Ti2NbCo3 in No. 74, (001) surface, 17.6 Å thick film / r2SCAN / average nearest-neighbor distance ⟨d_NN⟩: 2.486 Å / film thickness (nucleus to nucleus): 16.17 Å / separation of the closest pair of atoms: 2.374 Å
CeO in No. 225 / r2SCAN / V/N: 15 Å3/atom
CoPt3Ni2 in C2/m / MS1 (remark: doubtful: it includes the strain energy of another functional's geometry) / E_form: -0.2 eV per atom
Heusler TiCo2Al / LDA / near-Fermi-level density of states (DOS, window half-width ≈ 0.4 eV): 0.607 states/eV per atom / spin polarization P close to the Fermi level: 34.45 % / maximum atom-resolved spin moment: 0.558 Bohr magnetons; vs observed: ordered moment 0.35 μB (for Co)
V8Ru in I4/mmm, (110) surface, 6.3 Å film / WC / work function φ: 4.4 eV
MgCd3Po4 in No. 121, In substitutional on Mg (In_{Mg}), sublattice concentration 1/4 / TPSS (remark: doubtful) / total magnetization of the cell: 0.500 Bohr magnetons / maximum atom-resolved spin moment: 0.073 Bohr magnetons
LaInF6 in No. 225, neutral native La interstitial (La_{i}), supercell size: 32 atoms / HSE06 / calculated largest energy gap near the Fermi level: 6.112 eV / calculated energy gap between occupied and unoccupied states: 0.000 eV / total magnetization of the cell: 3 Bohr magnetons / maximum atom-resolved spin moment: 0.181 Bohr magnetons
MgTi3O6 in R-3, (11-20) surface, 5.2 Å film / PBEsol / electron affinity χ: 3.9 eV
BaMg9Al3 in No. 12, Ag substitutional on Mg (Ag_{Mg}) (10-fold site), sublattice concentration 1/36 / r2SCAN / unit-cell edge length a: 5.754 Å / length of lattice vector b: 14.39 Å / lattice constant c: 7.735 Å / ⟨d⟩ from the doped site to its 10 NNs: 2.952 Å / relative variation of the volume per atom: -1.115 %
CdZn5S5Se in No. 8, As substitutional on S (As_{S}) (site 1 of 5), sublattice concentration 1/15 / HSE06 / calculated largest energy gap near the Fermi level: 1.790 eV / calculated energy gap between occupied and unoccupied states: 0.000 eV
Sn6SiO8 in No. 216, Mn substitutional on Sn (Mn_{Sn}), Mn doping level: 16.7% / r2SCAN+rVV10 / total magnetization of the cell: 5 Bohr magnetons / maximum atom-resolved spin moment: 3.946 Bohr magnetons
Ca2ZnNSb in P21/m / PBEsol / V/N: 21 Å3/atom